Computed values

* In3BN4 (P3m1): PBE0 theoretical minimum direct band gap 1.944 eV
* InGaAs2 (P3m1): DFT (r2SCAN) (remark: doubtful: the gap is so narrow that the bands may be crossed or inverted) theoretical minimum direct band gap 0.045 eV [experimental value: Ga0.5In0.5As (alloy, F-43m): band gap = 0.72 eV (polycrystal, 300 K, direct, n = 5e16 to 2.5e18 cm-3, photoconductivity)]
* Ca2AsCl (P3m1), +1.5% biaxial strain in the (0001) plane: GW (G₀W₀@PBE) theoretical minimum direct band gap 2.672 eV
* K3Na2Cl5 (Immm), +1% uniaxial strain along [010]: DFT-PBE theoretical minimum direct band gap 4.937 eV
* 2H-copper gallium oxide (P6_3/mmc): hybrid DFT (HSE06) theoretical minimum direct band gap 3.810 eV [experimental value: CuGaO2 (Pna21): band gap = 1.47 eV (powder, diffuse reflectance absorption edge)]
* cuprite (cuprous oxide): WC theoretical minimum direct band gap 0.517 eV [experimental value: band gap = 2.0 eV (cuprite)]
* In2O3 (C2/m): HSE06@PBE theoretical minimum direct band gap 2.219 eV [experimental value: In2O3 (Ia-3): band gap = 2.7 eV]
* 2H-silicon carbide (P6_3mc), -1% uniaxial strain along [1-100]: PBEsol+D3 theoretical minimum direct band gap 3.882 eV [experimental value: unstrained SiC (3C, F-43m): smallest direct gap = 6.0 eV (298 K)]
* baddeleyite-type hafnium oxide, at 3 GPa: HSE06@PBE theoretical minimum direct band gap 6.045 eV [experimental value: HfO2 (monoclinic, P21/c) at ambient pressure: smallest direct gap = 5.61 eV (powder, 300 K, diffuse reflectance)]
* 1T-HfS2 (P-3m1): optB88-vdW theoretical minimum direct band gap 1.911 eV
* Lu2InGaO6 (P-6m2): hybrid DFT (HSE06) theoretical minimum direct band gap 3.938 eV
* MgCdPb2O4 (Pm): HSE06@PBE theoretical minimum direct band gap 3.114 eV